Computed values

Within DFT (r2SCAN), cubic Zn2Mo3O8 (P213, no. 198) is found to have a computed band gap of 1.33 eV. In experiments on Zn2Mo3O8 (P63mc), the band gap is 1.9 eV.
monoclinic SnI2O6F2 (P21, no. 4) was studied in hybrid DFT (HSE06), where its computed least direct gap equals 5.07 eV. Experiment gives it a band gap of 4.08 eV.
orthorhombic BaInSbO (Pmn21, no. 31) was studied in DFT (r2SCAN) (remark: or more), where its hole mass in the heaviest direction equals 50 mₑ.
WC-type ZrTe was studied in r²SCAN+rVV10, where its volume equals 24.1 Å³ per atom. Experiment gives it a volume of 23.63 Å³/atom (diffraction).
orthorhombic RbAuTe (Pmma, no. 51) (temperature: 600, doping: 20) was studied in a constant relaxation time in r²SCAN with spin-orbit coupling, where its Seebeck coefficient with 10²⁰ electrons per cm³ at 600 K from the bands alone equals -124 μV/K and its Seebeck coefficient with 10²⁰ holes per cm³ at 600 K from the bands alone equals 233 μV/K.
cubic SrSn3Sb4 (Pm-3m, no. 221) (wavelength: 633, thickness: 10) was studied in DFT (PBE), where its least plasma energy over polarisations equals 4.84 eV, its reflectance at 633 nm equals 83 %, its plasmonic quality −ε1/ε2 at 633 nm equals 1.78, its lightness L* equals 93, its redness a* equals -1 and its yellowness b* equals 5.
Within DFT (r2SCAN), tetragonal BaPd2Bi2 (P4/nmm, no. 129) is found to have a volume of 26.6 Å³ per atom.
Within DFT (r2SCAN), cubic Ca2La2Sb3 (I213, no. 199) is found to have a density of 5.32 g/cm³, an energy above competing phases of 50 meV/atom, a cohesive energy of 4.10 eV/atom and a states at Fermi level of 0.63 per eV per atom.